Computed values

According to DFT-r2SCAN, CuAu-type CuInS₂ has a density of 4.746 g/cm³, an average nearest-neighbor distance of 2.357 Å, a lattice parameter along the a axis of 3.932 Å, a cell length c of 5.488 Å and a shortest interatomic distance involving Cu of 2.314 Å. When CuInS2 (P-4m2) is measured, a = 3.932, c = 5.498 Å (single crystal, single-crystal X-ray diffraction). When CuInS2 (chalcopyrite, I-42d) is measured, the density is 4.75 g/cm³.